Calculated properties

* Ni2GeSi (P21/m), (001) surface, 11.3 Å film: GGA-PBEsol surface energy γ 1.66 J/m2
* Si (elemental silicon), (111)-oriented surface, H-terminated 12.6 Å slab: HSE06@PBE theoretical E$_{g}$ (direct) 2.428 eV [lab value: bulk Si (Fd-3m): smallest direct gap = 3.4 eV (298 K, at Γ)]
* MnCs$_{2}$H$_{6}$ (No. 225): GGA-PBEsol hole eff. mass (directional harmonic avg.) 1.599 m_e
* BiY$_{2}$Sb (No. 123): MACE-MPA-0 (machine-learned potential) G$_{Hill}$ 32.94 GPa, aggregate Young's modulus Y (VRH) 82.38 GPa, YBi–YSb mixing energy (Fm$\bar{3}$m endmembers as reference) 5.776 meV/atom, ν$_{VRH}$ 0.251, isotropic aggregate V$_{P}$ 3.813 km s⁻¹, polycrystalline transverse sound velocity 2.200 km s⁻¹
* CoTiSi (No. 62): GGA-PBEsol N(E) within ~0.4 eV of E$_{F}$ 0.759 states/eV per atom
* InAlB$_{6}$N$_{8}$ (No. 8): PBEsol+D3(BJ) (remark: doubtful: it includes the strain energy of another functional's geometry) AlB$_{3}$N$_{4}$–InB$_{3}$N$_{4}$ mixing energy (Pm endmembers as reference) 20.45 meV/atom
* LiHg$_{3}$ (No. 194), neutral Li$_{Hg}$ center, supercell of 24 atoms, under lithium-rich conditions: r2SCAN+SOC (remark: doubtful: it includes the strain energy of another functional's geometry) energy of formation -0.68 eV
* Ta$_{2}$ZrC$_{3}$ (No. 164), neutral Vac$_{Zr}$ center, 24-atom cell, chemical potentials of the pure elements: GGA-PBE (remark: doubtful: it includes the strain energy of another functional's geometry) energy of formation 5.74 eV
* ordered In$_{0.8}$Al$_{0.2}$P(100) slab (No. 82), d$_{slab}$ = 4.6 Å: GGA-PBE workfunction 4.33 eV
* alpha-dilithium oxide: r²SCAN direction-averaged optical dielectric constant 2.736 [lab value: electronic permittivity = 2.68 (infrared reflectivity)]
* 2H-aluminum monophosphide: r²SCAN E$_{form}$ -0.74 eV per atom [lab value: AlP (F-43m): formation enthalpy = -166.5 kJ/mol (single crystal, 298 K)]
* GeSc$_{2}$SeTe$_{3}$ (No. 44): LDA E$_{form}$ -0.93 eV per atom